Q: What does GAM give for Te substituting for S (next to 2 Cu and 2 Ge) in Cu2GeS3 [Imm2] (1 in 15)?
A: The density of states within about 0.4 eV of the Fermi energy is 0.091 states/eV per atom.

Q: What does DFT-LDA give for PbS₃SeSn₃ [No. 8] (remark: doubtful: it includes the strain energy of another functional's geometry)?
A: The excess enthalpy over a mechanical mixture of Pm PbSn₃S₄ and Pm PbSn₃Se₄ is 6.710 meV per atom.

Q: What does DFT (PBEsol) give for a neutral Zr vacancy in a sheet of ZrSnS4 (36-atom cell) (remark: doubtful)?
A: The ionisation energy is 6.31 eV.

Q: What does DFT (PBEsol) give for alpha-lead(IV) oxide [No. 60]?
A: The atomic volume is 13.7 Å³/atom.
Measurements on it find a volume of 13.49 Å³/atom (diffraction).

Q: What does r2SCAN meta-GGA give for a neutral Hf vacancy (site 1 of 3) in Hf₂N₂O₃Ti [No. 38] (calculated in a cell of 48 atoms)?
A: The calculated energy gap between occupied and unoccupied states is 0.814 eV.

Q: What does DFT (PBEsol) give for a neutral Al-on-Ge antisite in AlCo₆Ge [No. 123] (calculated in a cell of 32 atoms)?
A: The density of states within about 0.4 eV of the Fermi energy is 1.199 states/eV per atom, the spin polarization near EF is -63.54 %, the total spin magnetic moment of the cell is 31.24 μ_B and the largest atomic spin magnetic moment is 1.652 μ_B.

Task: estimate the HSE06 hybrid DFT result for ordered Ba₀.₅Sr₀.₅Au₂ [No. 71].
Answer: calculated bandgap 0.00 eV

Q: What does B3PW91 give for CaCdK₂Sb₂ [No. 115]?
A: The calculated widest band gap in the vicinity of the Fermi level is 1.889 eV and the calculated energy gap between occupied and unoccupied states is 1.889 eV.